Computed values

Task: estimate the r²SCAN result for monoclinic Ca2BiF(001) surface (space group P21/c) (10.3 Å thick layer).
Answer: IP 4.22 eV

Q: What does vdW-DF give for tetragonal Li6S2Se(101) surface (space group I4/mmm) (4.0 Å thick layer)?
A: The electron affinity (EA) is 1.37 eV.

Q: What does r²SCAN give for trigonal Pt2Bi3Te (space group P-3)?
A: The cell parameter a is 8.149 Å and the c-axis length is 5.644 Å.

Q: What does TASK give for an ultrathin sheet of orthorhombic ZrSnSSe3 (space group Pmn21) (layer count 2) (remark: doubtful)?
A: The IP is 6.28 eV.

Q: What does LDA give for a ruthenium-on-tantalum substitution (Ru_Ta) in M'-type YTaO4 (1-in-4 replacement) (remark: doubtful: it includes the strain energy of another functional's geometry)?
A: The substitution energy E_sub is 8.21 eV.

Q: What does HSE12s give for A15 Mo3Pt?
A: The electronic density of states near the Fermi level (within about 0.4 eV) is 0.847 states/eV per atom.

Task: estimate the PBEsol+DMFT result for perovskite YTiO3 (space group Pnma).
Answer: largest lasting magnetic moment of any d shell in the paramagnetic regime 0.818 Bohr magnetons and maximum equal-time d-shell moment 1.341 Bohr magnetons

Q: What does r²SCAN give for hexagonal Cu3Sn2Bi(10-10) surface (space group P63/mmc) (3.6 Å thick layer)?
A: The calculated energy gap is 0.00 eV.

Q: What does HSE12s+SOC give for Ru substituting for Au in purple plague (AuAl2) (space group Fm-3m) (1 in 8)?
A: The electronic density of states near the Fermi level (within about 0.4 eV) is 0.302 states/eV per atom.

Q: What does optPBE-vdW give for a slab cut parallel to the (100) plane of BaMgIn3 (~7 Å thick)?
A: The electronic density of states near the Fermi level (within about 0.2 eV) is 0.831 states/eV per atom.

Task: estimate the r²SCAN result for orthorhombic Ti5Ta5Si6 (space group Amm2).
Answer: cell parameter a 5.064 Å, length of lattice vector b 13.17 Å and c-axis length 7.366 Å

Q: What does PET-MAD-S 1.6 (machine-learned potential) give for Hf substituting for Ta (site 1 of 2) in Ta2WMoC4 (space group P3m1) (1 in 8)?
A: The substitution energy E_sub is 0.07 eV.

Task: estimate the r²SCAN result for the (010) surface of Ti2Nb3N5 (space group C2/m) (8.6 Å film).
Answer: nearest-neighbor distance averaged over all atoms 2.098 Å, slab thickness between the outermost nuclei 6.964 Å and minimum atomic pair distance r_min 2.014 Å

Q: What does r²SCAN give for orthorhombic Ta5Pt(100) surface (space group Cmmm) (10.0 Å thick layer)?
A: The surface energy σ is 3.01 J m-2.

Task: estimate the HSE06 result for a (110) film of Ca3Pd2Au (about 7 Å thick, with Cu for the outermost Au).
Answer: electronic density of states near the Fermi level (within about 0.2 eV) 0.273 states/eV per atom

Task: estimate the MS1 result for trigonal BaCaAu2As2(11-20) surface (space group P-3m1) (6.7 Å thick layer) (remark: doubtful: it includes the strain energy of another functional's geometry).
Answer: surface energy σ 0.80 J m-2

Task: estimate the HSE06 result for monoclinic Ag2CdGeSe3Te(010) surface (space group Cm) (4.2 Å thick layer).
Answer: calculated energy gap 2.53 eV

Q: What does PBEsol give for tetragonal RhPt2Zn(100) surface (space group I4/mmm) (3.8 Å thick layer)?
A: The electronic density of states near the Fermi level (within about 0.2 eV) is 1.200 states/eV per atom and the highest spin magnetic moment among all atomic sites is 0.000 Bohr magnetons.

Task: estimate the SevenNet-l3i5 (machine-learned potential) result for a neutral scandium-on-hafnium antisite (Sc_Hf) in triclinic Sc2Hf2N3 (space group P-1) (28-atom simulation cell, with respect to the elemental phases).
Answer: formation energy -0.25 eV

Q: What does MS-PBEl give for a neutral lead vacancy defect (v_Pb) in tetragonal Cs2AgPbCl6 (space group I4/m) (40 atoms per supercell) (remark: doubtful: the average over energy may be far from the value at the Fermi level itself, and can even change the other way)?
A: The electronic density of states near the Fermi level (within about 0.4 eV) is 0.180 states/eV per atom.

Task: estimate the r²SCAN result for the (110) surface of Ti2Se (space group C2/m) (9.8 Å film).
Answer: nearest-neighbor distance averaged over all atoms 2.554 Å, slab thickness between the outermost nuclei 9.316 Å and minimum atomic pair distance r_min 2.467 Å

Q: What does r²SCAN give for a gallium-on-beryllium substitution (Ga_Be) in wurtzite-derived BeSiN2 (1-in-8 replacement)?
A: The cell parameter a is 5.012 Å, the length of lattice vector b is 5.785 Å, the c-axis length is 4.745 Å, the mean dopant-site bond length (CN = 4) is 1.950 Å and the relative change in volume per atom is 3.159 %.

Q: What does HSE06 give for monoclinic SrCaAuP (space group Cm)?
A: The calculated energy gap is 0.96 eV.

Q: What does r²SCAN give for a neutral antimony vacancy defect (v_Sb) (site 1 of 4) in tetragonal Ga2Al5Sb7 (space group I-4m2) (28-atom simulation cell, with respect to the elemental phases)?
A: The formation energy is 3.17 eV.

Task: estimate the PBEsol result for a manganese-on-copper substitution (Mn_Cu) (site 2 of 2) in hexagonal Y2Cu2Te (space group P-6m2) (with 5.56% manganese).
Answer: electronic density of states near the Fermi level (within about 0.4 eV) 0.669 states/eV per atom, spin polarization P close to the Fermi level -8.42 % and highest spin magnetic moment among all atomic sites 2.551 Bohr magnetons

Experimentally, LiSr4B3N6 (Im-3m) has a volume of 14.80 Å³/atom (diffraction).
Task: estimate the PET-OMAD-S (machine-learned potential) result for cubic LiSr4B3N6 (space group Im-3m).
Answer: mean atomic volume 14.4 Å^3/atom

Q: What does rev-vdW-DF2 give for monoclinic Mg2HgSe3 (space group Cc) (remark: doubtful)?
A: The hole effective mass (harmonic mean over directions) is 0.396 mₑ.

Task: estimate the LDA result for a thallium-on-indium substitution (Tl_In) in tetragonal Mg4Ag3In (space group P4/mmm) (1-in-4 replacement).
Answer: electronic density of states near the Fermi level (within about 0.4 eV) 0.264 states/eV per atom

Q: What does r²SCAN give for tetragonal Mn2AlSi(110) surface (space group P4/mmm) (4.1 Å thick layer)?
A: The nearest-neighbor distance averaged over all atoms is 2.490 Å, the slab thickness between the outermost nuclei is 2.808 Å and the minimum atomic pair distance r_min is 2.476 Å.

Q: What does PBEsol give for trigonal CdBiSb(11-20) surface (space group P3m1) (12.8 Å thick layer)?
A: The electronic density of states near the Fermi level (within about 0.2 eV) is 0.466 states/eV per atom.

Q: What does HSE06 give for a silicon-on-arsenic substitution (Si_As) in Th3P4-type Pa3As4 (1-in-16 replacement)?
A: The electronic density of states near the Fermi level (within about 0.4 eV) is 0.953 states/eV per atom.

Q: What does PBEsol give for tetragonal SrMgAg5(100) surface (space group I-4m2) (7.2 Å thick layer)?
A: The surface energy σ is 1.00 J m-2.